Simulation summary

tetragonal sodium octafluoroprotactinate(V) (No. 139) by r²SCAN → K0 49 GPa
Ag2HgGeSe3S (P1) by r2SCAN+rVV10 → K0 43 GPa
rhombohedral V2Mo2O11 (No. 166) by r2SCAN+U → K0 58 GPa
CsCl-type MnRh by r²SCAN → K0 174 GPa
K5AgI4 (I4/m) by r²SCAN → K0 12 GPa
V4AlC3 MAX phase (P63/mmc) by r²SCAN → K0 232 GPa
Ca3Mo2O7 (Cc) by r2SCAN+U+rVV10 → K0 159 GPa
cubic lanthanum gallate by r²SCAN → K0 200 GPa [measured: LaGaO3 (Pnma): bulk modulus = 172 GPa (isothermal equation of state from diffraction to 2.2 GPa)]
hexagonal NaHgSb (No. 186) by r²SCAN → K0 39 GPa
rhombohedral ZnInPS (No. 160) by r²SCAN → K0 69 GPa
orthorhombic Mn2Fe3Al (No. 65) by r²SCAN → K0 132 GPa
TlIn3Bi4 (P-43m), no spin by r2SCAN+rVV10 → K0 32 GPa